Calculated properties

CdHgCu2S4 in P3m1 by optB88-vdW => formation enthalpy -0.37 eV atom⁻¹
Sc2GaAlO6 in R3, #146 by r2SCAN (remark: doubtful) => electron effective mass m* 0.79 m0
AgGaS2 in I-42d, #122, cell parameters taken from AgGaSe2 by PBEsol+D3(BJ) => calculated electronic band gap 0.55 eV; vs lab value: unstrained AgGaS2 (chalcopyrite, I-42d): band gap 2.69 eV (300 K, direct)
Y2HfZrO7 in Cm, #8 by PBE => formation enthalpy -3.38 eV atom⁻¹
Ga2AlPAs2 in I-4m2, #119, -3.6% biaxial strain in (100), no Poisson relaxation by PBEsol (remark: without LO-TO splitting) => maximum zone-center phonon frequency (no LO-TO splitting) 415 cm⁻¹
Mn2Co4SnSb in R-3m, #166 by r2SCAN => maximum local spin moment 3.455 μB
zinc-blende NbN by revTPSS => mean atomic volume 13.6 Å³/atom; vs lab value: NbN (Fm-3m): volume 10.52 Å³/atom (diffraction)
In2NAs in P-4m2, #115 by PBEsol => density of states N(E) averaged over approximately E_F ± 0.2 eV 0.159 states/eV per atom, mean carrier speed at the Fermi energy 2.939 10⁵ m/s, Hill shear modulus 26.16 GPa, E_VRH 71.00 GPa, elastic stiffness coefficient c11 117.2 GPa, elastic stiffness coefficient c12 64.42 GPa
In2GaAsSb2 in P3m1, #156, external pressure of 3 GPa by PBE (remark: without LO-TO splitting) => maximum zone-center phonon frequency (no LO-TO splitting) 216 cm⁻¹
PtNiAl2 in Pmn21, #31, (100) biaxial strain, ε = +1.5% by MACE-MPA-0 (machine-learned potential) => strain energy 2.782 meV/atom, avg. in-plane stress (+ = tension) 2.004 GPa
δ1-MoN, (0001) biaxial strain, ε = +3% by PBE => lowest Γ-point phonon frequency excluding acoustic modes (imaginary reported as negative) 421.0 cm⁻¹
berndtite (SnS2) in P-3m1, #164, (0001) biaxial strain, ε = -0.8% by GW (G0W0 from PBE) => calculated electronic band gap 2.19 eV; vs lab value: unstrained SnS2 (P-3m1): band gap 2.28 eV (single crystal, 300 K, indirect, XPS and IPES)
antiperovskite Sc3BPb by PET-OMAD-S (machine-learned potential) => B_0 80 GPa
WCu5 in P6322, #182, shear strain of +5.4% between the [1-100] and [11-20] directions by PBEsol => density of states N(E) averaged over approximately E_F ± 0.4 eV 0.660 states/eV per atom, strain energy 6.835 meV/atom, τ_shear 3.339 GPa
ordered Ga0.5Al0.5N in P3m1, #156, (11-20) biaxial strain, ε = +2% by PBEsol => lowest Γ-point phonon frequency excluding acoustic modes (imaginary reported as negative) 178.9 cm⁻¹, ε_∞ (isotropic average) 5.245, direction-averaged n(0) 2.290; vs lab value: Ga0.5Al0.5N (alloy, P63mc): electronic permittivity 4.4 (film, in the basal plane, infrared ellipsometry)
LaBiTi2O6 in P4/mmm, at 8 GPa by PBEsol => relative volume change -3.807 %
Zr2AgCuSi4 in P-4m2, #115 by LDA => mean atomic volume 15.5 Å³/atom
AgCu2Sn in P3m1 by PBEsol => formation enthalpy 0.22 eV atom⁻¹
ordered Sn0.75Ge0.25O2 in P2, #3, under uniaxial strain of -1% in the [010] direction by rigid-ion Morse (force field) => mean atomic volume 11.1 Å³/atom
hexagonal LiO in P63/mmc, +0.75% biaxial strain in the (0001) plane by GW (G0W0 from PBE) => calculated electronic band gap 5.34 eV; vs lab value: unstrained LiO (P63/mmc): optical gap 3.0 eV (powder, 295 K, UV/Vis diffuse reflectance)
InGaPAs in Pmm2 by PET-OMat-S (machine-learned potential) (remark: without LO-TO splitting) => maximum zone-center phonon frequency (no LO-TO splitting) 306 cm⁻¹
Co2Ag3Al in P2/m, #10, cell parameters taken from Co2Ag3Cu by LDA => magnetic moment per atom 0.42 μB per atom
TiNb3Ru4 in P4/mmm, #123, -3.6% biaxial strain in (001), no Poisson relaxation by PBE => density of states N(E) averaged over approximately E_F ± 0.2 eV 1.072 states/eV per atom, strain energy 70.58 meV/atom, avg. in-plane stress (+ = tension) -20.73 GPa
Co3GeSnS2 in R-3m, #166, ↑↓↑↓ spin stacking of (0001) planes by PBEsol => ρ 7.333 g/cc, mean nearest-neighbour (NN) spacing 2.270 Å
ordered CdS0.75Se0.25 in R3m, #160 by MS2 => m_h* (harmonic average over directions) 0.354 m0
CuIn2 in Cmmm, #65 by PBEsol => density of states N(E) averaged over approximately E_F ± 0.2 eV 0.351 states/eV per atom
Ga2Al4PAs5 in P3m1, #156 by HSE06@PBE => calculated electronic band gap 1.80 eV
Ti3VSi8 in Amm2 by BLYP => density of states N(E) averaged over approximately E_F ± 0.4 eV 0.427 states/eV per atom
orthorhombic ZnGeN2, (001) biaxial strain, ε = +1.5% by revPBE => m_h* (harmonic average over directions) 0.443 m0
SrRuO3 in Cmcm, #63, external pressure of 5 GPa by PET-OMat-S (machine-learned potential) => mean atomic volume 12.0 Å³/atom; vs lab value: SrRuO3 (Pnma) at ambient pressure: volume 12.08 Å³/atom (diffraction)
Se in C2/m, #12 by PBE+D3 (remark: doubtful: the k-mesh, or the interpolation on it, may be too coarse) => density of states N(E) averaged over approximately E_F ± 0.2 eV 0.323 states/eV per atom, mean carrier speed at the Fermi energy 6.736 10⁵ m/s
MgCdZn2Te4 in Cm, #8 by PBEsol (remark: doubtful) => total (electronic + ionic) dielectric constant 10.4